Simulation summary

Compound, Space group, System, Functional, Remark, Result, measured
rhombohedral Al2GaInP4, "R3m, No. 160", -, PET-MAD-S 1.6 (machine-learned potential), -, "isotropic average of the lattice thermal conductivity tensor at 300 K 29.18 W/(m K); lattice thermal conductivity κ⊥ (normal to c) at 300 K 37.19 W/(m K); isotopically pure lattice thermal conductivity κ_pure at 300 K, averaged over x, y and z 29.49 W/(m K)", -
tetragonal W4TiTa3, "P4/mmm, No. 123", -, DFT-LDA, -, DOS within ~0.2 eV of EF 0.907 states/eV per atom, -
tetragonal MgBa2F6, "I4/mmm, No. 139", +0.75% (001) biaxial strain, HSE06 hybrid DFT, -, computed electronic band gap 9.1 eV, -
trigonal Ag2CsFrTe2, "P-3m1, No. 164", -, r2SCAN meta-GGA, without LO-TO splitting, ω_max(Γ) 126 cm^-1, -
half-Heusler RuTaSb, -, "ε = +3.6% along [001], all other strain components zero", HSE06 hybrid DFT, -, computed electronic band gap 1.2 eV, -
orthorhombic AgRbCsSb, "Ama2, No. 40", +1.5% (001) biaxial strain, GW (G0W0@HSE06), -, computed lowest direct bandgap 2.145 eV, -
monoclinic Ga2AlP2Sb, "Cm, No. 8", +2% (100) biaxial strain, AM05, -, E_strain 8.344 meV/atom; ⟨σ∥⟩ (tension positive) 2.880 GPa, -
rhombohedral TiBi2CaO6, "R3, No. 146", -, r²SCAN+D3(BJ)-ATM, -, hole eff. mass (directional harmonic avg.) 2.537 m_e, -
tetragonal Zn2CaSrCl8, "I-4, No. 82", -, HSE06 hybrid DFT, -, computed electronic band gap 5.9 eV, -
orthorhombic GaLaSe2, "Pmn21, No. 31", -, DFT (PBEsol), -, transverse wave speed cT in a polycrystalline solid 2.446 km/s; Debye temperature ΘD from the average sound velocity 280.5 K, -
hexagonal Pt3ZrSi2, "P6/mmm, No. 191", -, HSE06 hybrid DFT, -, DOS within ~0.2 eV of EF 0.576 states/eV per atom; modulus of rigidity (Hill average) 40.01 GPa; VRH Young's modulus 112.9 GPa; C11 243.6 GPa; C12 181.1 GPa; C13 173.6 GPa, -
trigonal Sn3Ge8Pb, "P3m1, No. 156", -, DFT-LDA, -, C44 30.61 GPa; Poisson's ratio νH in the Hill approximation 0.241; longitudinal acoustic velocity (polycrystalline average) 4.159 km/s; transverse wave speed cT in a polycrystalline solid 2.429 km/s; Debye temperature ΘD from the average sound velocity 271.7 K, -
cubic Li3SeF, "Pm-3m, No. 221", -, HSE06 hybrid DFT, -, mean atomic volume 12 Å3/atom, -
cubic CrMo2W, "F-43m, No. 216", -, MACE-MPA-0 (machine-learned potential), -, ΔEf 0.1 eV per atom, -
tetragonal Ni2CoFe, "P4/mmm, No. 123", -, HSE06 hybrid DFT, without LO-TO splitting, ω_max(Γ) 298 cm^-1, -
orthorhombic Cu5Au3, "Cmmm, No. 65", at p = 3 GPa, WC, -, DOS within ~0.2 eV of EF 0.293 states/eV per atom, -
trigonal Mo3STe5, "P3m1, No. 156", -, vdW-DF3-opt2, -, DOS within ~0.2 eV of EF 0.411 states/eV per atom, -
orthorhombic AlIn3As2P2, "Cmm2, No. 35", -, HSE06 hybrid DFT, -, mean atomic volume 26 Å3/atom, -
MnFeAl2, P4/mmm, +1% biaxial strain in the (100) plane, r²SCAN-L, -, net magnetization 0.6 Bohr magnetons per atom, "unstrained MnFeAl2 (alloy, Pm-3m): saturation moment per atom 0.44 μB (2 K, SQUID)"
Y4SiSeS2, P2/m, -, r2SCAN meta-GGA, -, unit-cell parameter a 6.923 Å; b lattice parameter 4.015 Å; unit-cell parameter c 7.003 Å; calculated density 4.765 g/cm3; average nearest-neighbour interatomic distance 2.813 Å; conventional unit cell angle β 109.4 degrees, -
tetragonal Zn2Hg2BeSe5, "I-4m2, No. 119", +1.2% axial strain in the [100] direction, DFT (PBEsol), -, mean atomic volume 24 Å3/atom, -
rhombohedral ZrSrO3, "R3c, No. 161", -, DFT-LDA, -, ΔEf -3.7 eV per atom, ZrSrO3 (Pnma): formation enthalpy -422.6 kcal/mol (298 K)
trigonal Mo2ZrSiC4, "P3m1, No. 156", +1% (10-10) biaxial strain, TPSS, -, DOS within ~0.2 eV of EF 0.336 states/eV per atom, -
TaNbMo2P4, Pmm2, -, DFT-LDA, -, ΔEf -0.9 eV per atom, -